First-principles data

[vdW-DF-cx] hexagonal molybdenum monophosphide, -3% biaxial strain in the (10-10) plane: density of states within about 0.2 eV of the Fermi energy = 0.399 states/eV per atom, mean carrier speed at the Fermi energy = 6.116 10⁵ m/s, E(ε) − E(0) = 38.77 meV per atom, mean biaxial stress (tension positive) = -14.62 GPa
[SCAN] TaNb2C3 [R32], +3% uniaxial strain along [0001], other dimensions held: density of states within about 0.2 eV of the Fermi energy = 0.788 states/eV per atom
[hybrid DFT (HSE06)] rock-salt sodium bromide [Fm-3m], at 6 GPa: calculated energy gap = 5.96 eV; vs experimental value: NaBr (Fm-3m) at ambient pressure: band gap = 7.1 eV
[MACE-MPA-0 (machine-learned potential)] B2 TiCu [Pm-3m], started as CsCl type: ΔE relative to the CuPt-type structure = -135.8 meV per atom
[MS2] MoSeTe [P63mc], at 4 GPa: hole effective mass (harmonic mean over directions) = 0.985 m_0
[vdW-DF-cx] ordered ZnS0.5Se0.5 [R3m]: calculated lowest direct bandgap = 1.588 eV
[SevenNet-0 (machine-learned potential)] zirconium chloronitride (ZrNCl), 2D sheet (remark: without LO-TO splitting): highest Γ-point phonon frequency = 529 1/cm
[DFT (PBEsol)] TaRu3 [Pm-3m], +1% uniaxial strain along [110] (remark: without LO-TO splitting): highest Γ-point phonon frequency = 208 1/cm